Simulation summary

Crystal & Space group & Case & Functional & Result & experimental value \\
\hline
delafossite CuScO$_2$ & No. 166 & +4.5% isotropic strain within the (0001) plane & TPSS & electron band mass 0.74 m₀ & - \\
CdI2-type TiTe$_2$ & - & - & r2SCAN+D3(BJ) & bulk modulus B$_0$ 33 GPa & bulk modulus 28.6 GPa (1T, CdI2-type trigonal, powder, high-pressure synchrotron XRD) \\
CuPt$_7$ & No. 225 & - & LDA & ΔH$_f$ -0.1 eV/atom & - \\
PdPtCo$_6$ & No. 225 & - & r²SCAN & net magnetic moment μ 1.6 μB/atom & - \\
SnLi$_3$ & No. 225 & - & r²SCAN & DOS within ~0.2 eV of E$_F$ 0.322 states/eV per atom; average Fermi velocity 8.323 10⁵ m/s & - \\
FeAl & Pm-3m & -2% uniaxial strain along [110] & MEAM (force field) & volume 12 Å³/atom & unstrained FeAl (Pm-3m): volume 12.32 Å³/atom (diffraction) \\
Tl$_2$TeCl$_4$Br$_2$ & No. 139 & - & PET-OMat-S (machine-learned potential) & minimum optical phonon frequency ω$_{min}$ at the Γ point (imaginary modes negative) -49.72 1/cm & - \\
ZnTeSe$_2$ & No. 12 & keeping the HgTeSe$_2$ lattice & sX-LDA & computed bandgap energy 0.4 eV & - \\